[PBEsol] Nb-W-Co compound NbWCo6 in P-6m2, without spin polarization (remark: doubtful: it includes the strain energy of another functional's geometry): E − E(FM start) = -2.35 meV per Co atom
[SCAN] NiSi3P4 in I-42m, +4.5% uniaxial strain along [110] (remark: doubtful: the gap is so narrow that the bands may be crossed or inverted): computed direct gap Eg,dir = 0.253 eV
[r²SCAN] LiMnAsO4 in Pnma (remark: not the ground state): maximum atom-resolved spin moment = 4.220 μB
[GLLB-SC] YAgSTe in Pmm2, (001) in-plane biaxial strain of +2%: hole conductivity effective mass (directional harmonic mean) = 0.643 m_0
[LDA] W3MoSe6Te2 in P3m1, (0001) in-plane biaxial strain of -1.5%: mean atomic volume = 20 Å^3/atom
[PBEsol] CaH12O6Br2 in P321: mean atomic volume = 10 Å^3/atom [experimental value: volume = 11.04 Å³/atom (diffraction)]
[PBE] Ni-Ag compound Ni3Ag in Cmmm: magnetization M = 0.4 Bohr magnetons per atom
[PBE+U] cobalt bismuth oxide CoBiO4 in Imma: unit-cell edge length a = 5.688 Å, b = 6.819 Å, cell length c = 8.560 Å